First-principles data

B3LYP predicts that chalcopyrite ZnSnP2 [I-42d, No. 122] has an elastic constant C33 of 104 GPa, an elastic constant C44 of 53.8 GPa and an elastic constant C66 of 52.9 GPa. In experiments on HfCo (Pm-3m), a = 3.164 Å (diffraction). PBE gives B2 HfCo [Pm-3m, No. 221] a lattice constant a of 3.159 Å. In experiments on ZnS (F-43m), the longitudinal speed of sound is 5.31 km/s (sphalerite), the transverse speed of sound is 2.78 km/s (from the shear modulus and density) and the Debye temperature is 315 K (cubic, 300 K). SCAN predicts that zinc-blende ZnS has a longitudinal speed of sound of 5.62 km/s, a transverse speed of sound of 2.96 km/s and a Debye temperature of 363 K. In the lab, CaMn2O4 (Pbcm) shows a = 3.147, b = 9.953, c = 9.672 Å (20 K, diffraction, on the paper's own axes). rev-vdW-DF2 gives CaMn2O4 [Pbcm] a lattice constant a of 3.174 Å, a lattice constant b of 9.898 Å and a lattice constant c of 9.663 Å. vdW-DF2 predicts that CeSn3 [Pm-3m, No. 221] (remark: in its own antiferromagnetic order) has a net magnetic moment of 0.0 μB per atom. Experiment gives Tl2Te3 (C2/c) a band gap of 0.7 eV. CAM-B3LYP predicts that Tl2Te3 [Cc] (on the r2SCAN+rVV10 structure) has a calculated band gap of 2.8 eV. When BaTiSi3O9 (P-6c2) is measured, the bulk modulus is 117.9 GPa (benitoite, low-pressure hexagonal, single crystal, single-crystal X-ray diffraction compression). r2SCANh gives benitoite-type BaTiSi3O9 a bulk modulus of 124 GPa. Experimentally, Na2O2 (P-62m) has a formation enthalpy of -512.9 kJ/mol (298 K, Kubaschewski thermochemical tables). HSEsol predicts that Na2O2 [P-62m, No. 189] has a formation energy of -1.1 eV per atom. As measured, VAu2 (Cmcm) has a volume of 15.93 Å³/atom (diffraction). rVV10 gives VAu2 [Cmcm] a volume of 17 Å³ per atom. revPBE+D3 predicts that Cr2GeC MAX phase [P63/mmc, No. 194] (remark: in its own antiferromagnetic order) has a net magnetic moment of 0.0 μB per atom. Experimentally, CoB (Pnma) has a = 5.25, b = 3.042, c = 3.956 Å (powder X-ray diffraction, on the paper's own axes). PBEsol predicts that CoB [Pnma, No. 62] has a lattice constant a of 5.082 Å, a lattice constant b of 3.051 Å and a lattice constant c of 3.885 Å. In the lab, SbSeI (Pnma) shows a highest zone-centre phonon of 206 cm⁻¹ (film, Raman scattering). HSE06+D3 predicts that SbSeI [Pnma, No. 62] (remark: without LO-TO splitting) has a highest zone-center phonon frequency of 224 cm⁻¹. When Y5Sn3 (P63/mcm) is measured, the volume is 28.03 Å³/atom (diffraction). vdW-DF3-opt2 gives Y5Sn3 [P63/mcm] a volume of 28 Å³ per atom. r2SCAN+D3 gives GdCd4O(BO3)3 [Cm, No. 8] (remark: in its own antiferromagnetic order) a net magnetic moment of 0.0 μB per atom. In experiments on SrB4O7 (Pmn21), the volume is 8.37 Å³/atom (diffraction). r2SCAN predicts that SrB4O7 [Pmn21] has a volume of 8 Å³ per atom. In the lab, BiCuOSe (P4/nmm) shows a Young's modulus of 76.5 GPa (298 K) and a Poisson's ratio of 0.25. optB88-vdW predicts that BiCuOSe [P4/nmm, No. 129] has an isotropic shear modulus of 30.6 GPa, an isotropic Young's modulus of 81.3 GPa, an isotropic Poisson's ratio of 0.329, an elastic constant C11 of 140 GPa, an elastic constant C12 of 61.4 GPa and an elastic constant C13 of 57.3 GPa. Experiment gives InP (F-43m) a shear modulus of 34 GPa, a Young's modulus of 89 GPa, a Poisson's ratio of 0.36, a C11 of 102.2 GPa (zinc blende, 300 K) and a C12 of 56.1 GPa. SCAN gives InP an isotropic shear modulus of 35.2 GPa, an isotropic Young's modulus of 90.3 GPa, an isotropic Poisson's ratio of 0.282, an elastic constant C11 of 98.9 GPa, an elastic constant C12 of 54.0 GPa and an elastic constant C13 of 54.0 GPa. Measurements on KNbO3 (Pm-3m) find a C11 of 255 GPa (cubic perovskite) and a C12 of 80 GPa (cubic perovskite). r2SCAN0 predicts that KNbO3 [Pm-3m, No. 221] has an isotropic shear modulus of 137 GPa, an isotropic Young's modulus of 338 GPa, an isotropic Poisson's ratio of 0.237, an elastic constant C11 of 463 GPa, an elastic constant C12 of 90.3 GPa and an elastic constant C13 of 90.3 GPa. Experiment gives LiNbO3 (R3c) a size of the birefringence of 0.0919 (single crystal, at 600 nm). r2SCAN predicts that ferroelectric LiNbO3 [R3c, No. 161] (remark: of the electrons alone, at long wavelengths) has a birefringence of 0.0608. Experiment gives Zr2Ni (I4/mcm) a volume of 18.32 Å³/atom (diffraction). rVV10 predicts that C16 Zr2Ni [I4/mcm, No. 140] has a volume of 19 Å³ per atom. optB86b-vdW gives marcasite-type FeSe2 [Pnnm, No. 58] an elastic constant C33 of 242 GPa, an elastic constant C44 of 72.1 GPa and an elastic constant C66 of 118 GPa. In experiments on Nb3Ge (Pm-3n), a = 5.133 Å (A15). LDA gives A15 Nb3Ge a lattice constant a of 5.069 Å. Experiment gives ErFeO3 (Pnma) a band gap of 2.1 eV (nanostructure). HSE06 gives ErFeO3 [Pnma, No. 62] (remark: 4f levels left out) a calculated least direct gap of 3.66 eV. When Li(H2SeO3)(HSeO3) (Pc) is measured, the volume is 10.77 Å³/atom (diffraction). r2SCAN0 gives Li(H2SeO3)(HSeO3) [Pc] a volume of 11 Å³ per atom.